DFT results

With HSE06@PBE, we obtain for a sheet of GeS2 (P42/nmc) (4 layers) an ionization potential of 6.3 eV. With r2SCAN+D3(BJ)-ATM, we obtain for a (010) slab of Al₆MoTi (C2/m) (7.6 Å thick film) a work function of 4.4 eV. Calculations on a (101̄0) slab of NiPd (R3̄m) (6.1 Å thick film) with PW91 yield a work function of 4.8 eV. Calculations on a (001) slab of Cd₂P₃I (C2/c) (11.1 Å thick film) with SCAN yield an ionization potential of 5.1 eV. With DFT (PBEsol), we obtain for a neutral W vacancy in TiWTaN₃ (P3) (periodic cell with 36 atoms) a mean outward shift of the defect site's first shell of neighbours of 0.075 Å and a largest shift of a host atom of 0.087 Å. With DFT (PBEsol), we obtain for a (010) slab of AuBiO₃ (Ama2) (13.2 Å thick film) a calculated band gap of 0.8 eV. Calculations on a (112̄0) slab of 2H-AlCuO₂ (7.1 Å thick film) with MACE-MPA-0 (machine-learned potential) yield a surface energy of 1.3 J/m². With rev-vdW-DF2, we obtain for an atomically thin sheet of GeSb₂Se₄ (R3m) (1 layer thick) a cleavage energy of 0.4 J/m². With HSE06 hybrid DFT, we obtain for an atomically thin sheet of Zr₄S₄TeSe₃ (remark: doubtful) an ionization potential of 5.9 eV. With PBE+D3(BJ), we obtain for a (112̄0) slab of CdMgSSe (P3m1) (4.2 Å thick film) a surface energy of 0.6 J/m². Calculations on the (100) surface of HfZrS4 (I-4m2) (7.6 Å film) with r2SCAN meta-GGA yield a surface energy of 0.4 J/m². Calculations on InAl₃B₂P₂As₄ (C2) with DFT (PBE) yield a density of 3.985 g/cm³, a mean distance to the nearest neighbour of 2.293 Å, a lattice constant a of 5.363 Å, a lattice constant b of 16.78 Å, a lattice constant c of 5.362 Å and a β of the conventional cell of 90.03 °. With DFT (PBE), we obtain for Bi incorporated on the Ta sublattice (3-fold site) in Ta₃CN₂ (Amm2) (Bi doping level: 5.56%) a lattice constant a of 2.928 Å, a lattice constant b of 9.356 Å, a lattice constant c of 5.256 Å, a mean distance from the doped site to its 3 nearest neighbours of 2.350 Å and a change in volume per atom of 1.763 %. Calculations on Pd₇CdSi₄ (Cm) (pair in the far arrangement) with SCAN (remark: doubtful: the cells may differ in a second way, such as a distortion that only some of them made, so their differences needn't come from the stated change) yield a density of states within about 0.4 eV of the Fermi level of 0.296 states/eV per atom. Calculations on ReNa₂I₆ (R3̄) with PBE0@PBE yield a calculated band gap of 2.8 eV. Calculations on a sheet of 3R-WS2 (R3m) (2 layers) with DFT-LDA (remark: doubtful) yield an ionization potential of 5.4 eV. When WS2 (R3m) is measured, the ionisation energy is 5.74 eV (film, 1 layer).